{"formula": "tetragonal AlIr2VY", "sg": "I-4m2", "xc": "r2SCAN+rVV10", "V/N [Å³ per atom]": 17.7}
{"formula": "monoclinic Al2As2Ga2PSb", "sg": "P2", "xc": "r2SCAN meta-GGA", "lowest zone-centre optic mode frequency (negative when imaginary) [cm-1]": 76.76}
{"formula": "monoclinic Si4TaV", "sg": "Cm", "xc": "DFT (PBEsol)", "lowest zone-centre optic mode frequency (negative when imaginary) [cm-1]": 80.35}
{"formula": "InAlO3", "sg": "R32", "xc": "r2SCAN meta-GGA", "ρ_calc [g/cm³]": 5.980, "mean NN distance [Å]": 1.970, "lattice parameter a [Å]": 5.181, "unit cell dimension c [Å]": 13.61, "average of the 6 shortest interatomic distances from the Al site [Å]": 1.952}
{"formula": "orthorhombic Mo4TaV3", "sg": "Pmmm", "xc": "HISS", "V/N [Å³ per atom]": 14.6}
{"formula": "GePb2Te3", "sg": "P-3m1", "xc": "HSE06 hybrid DFT", "calculated electronic band gap [eV]": 0.99}
{"formula": "CuBiW2O8", "sg": "P1", "case": "-1% biaxial strain in the (001) plane", "xc": "DD-r2SCANH", "calculated electronic band gap [eV]": 2.45, "expt.": "unstrained CuBiW2O8 (P1): band gap = 1.97 eV (powder, band-edge photoluminescence)"}
{"formula": "monoclinic Al2Co2Ge", "sg": "C2/m", "xc": "PET-OMat-S (machine-learned potential)", "ω_max(Γ) of the simulation cell [cm-1]": 371.8}